DFT results

Experiment gives KBaB5O9 (P21/c) a volume of 12.29 Å³/atom (296 K, diffraction). When monoclinic KBaB$_{5}$O$_{9}$ (space group P2$_{1}$/c, #14) is calculated with r2SCANh, the cell volume per atom is 12.4 A^3/atom.
We ran PBE+D3 on B2 PdAl (space group Pm-3m) and found that its cell volume per atom is 14.0 A^3/atom.
When Cu2ZnSnS4 (I-4) is measured, the volume is 20.02 Å³/atom (293 K, diffraction). We ran vdW-DF3-opt2 on kesterite-type Cu$_{2}$ZnSnS$_{4}$ and found that its cell volume per atom is 20.0 A^3/atom.
Experimentally, Na2Ti6O13 (C2/m) has a volume of 12.20 Å³/atom (diffraction). We ran B3LYP on Na2Ti6O13 (space group C2/m) and found that its cell volume per atom is 12.4 A^3/atom.
We ran r2SCAN+rVV10 on tetragonal Cs$_{2}$PdSe$_{8}$ (space group I4$_{1}$/acd, #142) and found that its cell volume per atom is 32.8 A^3/atom.
In the lab, TbB2 (P6/mmm) shows a volume of 12.20 Å³/atom (diffraction). We ran r²SCAN on AlB2-type TbB$_{2}$ and found that its cell volume per atom is 12.3 A^3/atom.
We ran vdW-DF3-opt2 on delafossite PdCrO$_{2}$ and found that its cell volume per atom is 11.0 A^3/atom.
Measurements on Ba2ZnWO6 (Fm-3m) find a volume of 13.37 Å³/atom (diffraction). We ran r2SCAN0 on double perovskite Ba$_{2}$ZnWO$_{6}$ and found that its cell volume per atom is 13.2 A^3/atom.
Experimentally, FeCr2O4 (Fd-3m) has a volume of 10.50 Å³/atom (diffraction). We ran revTPSS on cubic FeCr$_{2}$O$_{4}$ (space group Fd$\bar{3}$m, #227) and found that its cell volume per atom is 10.4 A^3/atom.
Measurements on Bi2Te3 (R-3m) find a volume of 33.87 Å³/atom (diffraction). When alpha-Bi$_{2}$Te$_{3}$ is calculated with GGA-PBE, the cell volume per atom is 37.7 A^3/atom.
As measured, RbBO2 (R-3c) has a volume of 16.12 Å³/atom (293 K, diffraction). We ran BLYP on rhombohedral RbBO$_{2}$ (space group R$\bar{3}$c, #167) and found that its cell volume per atom is 17.8 A^3/atom.
In the lab, MnSn2 (I4/mcm) shows a volume of 19.94 Å³/atom (157 K, diffraction). When tetragonal MnSn$_{2}$ (space group I4/mcm, #140) is calculated with PET-OMat (a learned potential that was trained on PBE), at its own relaxed structure and not DFT's, the cell volume per atom is 19.4 A^3/atom.